Simulation summary

Q: What does DFT-r2SCAN give for CaYIrRh3 (space group R3m, rhombohedral)?
A: The lattice constant a is 5.314 Å, the lattice constant c is 12.95 Å, the density is 9.904 g/cm³, the mean distance to the nearest neighbour is 2.798 Å, the shortest distance from Ir to its first shell of neighbours is 2.648 Å and the longest distance from Ir to its first shell of neighbours is 2.649 Å.

Task: estimate the DFT-r2SCAN result for SnSiGe2 (space group P3m1, trigonal) (+4.5% [1-100] uniaxial strain).
Answer: lattice constant a 4.261 Å, lattice constant c 20.10 Å, density 4.735 g/cm³, mean distance to the nearest neighbour 2.483 Å, shortest distance from Sn to its first shell of neighbours 2.596 Å and longest distance from Sn to its first shell of neighbours 2.660 Å

Task: estimate the DFT-r2SCAN result for BP (space group P6_3/mmc, hexagonal) (P = 2 GPa).
Answer: lattice constant a 3.050 Å, lattice constant c 5.061 Å, density 3.404 g/cm³, mean distance to the nearest neighbour 2.168 Å and mean distance from the B site to its 6 nearest neighbours 2.168 Å
In the lab, BP (F-43m) at ambient pressure shows a density of 2.9 g/cm³.

Q: What does DFT-r2SCAN give for Mo2Si3C5 (space group R3m, rhombohedral) (+2% isotropic strain within the (0001) plane)?
A: The lattice constant a is 3.170 Å, the lattice constant c is 40.00 Å, the density is 4.810 g/cm³, the mean distance to the nearest neighbour is 1.936 Å, the shortest distance from C to its first shell of neighbours is 1.897 Å and the longest distance from C to its first shell of neighbours is 2.115 Å.

Task: estimate the DFT-r2SCAN result for Fe2Pt3Ni (space group C2/m, monoclinic).
Answer: lattice constant a 8.235 Å, lattice constant b 3.882 Å, lattice constant c 5.309 Å, density 15.26 g/cm³, mean distance to the nearest neighbour 2.627 Å and β of the conventional cell 104.3 °

Q: What does DFT-r2SCAN give for Cu2CdSiS4 (space group Pmn21) (+1.5% uniaxial strain along [010])?
A: The lattice constant a is 7.563 Å, the lattice constant b is 6.536 Å, the lattice constant c is 6.223 Å, the density is 4.273 g/cm³, the mean distance to the nearest neighbour is 2.233 Å and the shortest distance from Cu to its first shell of neighbours is 2.295 Å.
In the lab, Cu2CdSiS4 (Pmn21) shows a = 7.6, b = 6.48, c = 6.25 Å (diffraction, on the paper's own axes). In the lab, unstrained Cu2CdSiS4 (low-temperature, orthorhombic, Pmn21) shows a density of 4.2621 g/cm³ (X-ray density).

Q: What does DFT-HSE06 give for Na2TiTeO6 (space group R3, rhombohedral) (-2.4% isotropic strain within the (0001) plane)?
A: The lattice constant a is 5.088 Å, the lattice constant c is 16.07 Å, the density is 4.389 g/cm³, the mean distance to the nearest neighbour is 1.972 Å, the shortest distance from Ti to its first shell of neighbours is 1.897 Å and the longest distance from Ti to its first shell of neighbours is 2.003 Å.

Task: estimate the DFT-PBEsol result for NiCrF6 (space group R-3, rhombohedral) (remark: not the ground state; doubtful).
Answer: lattice constant a 4.925 Å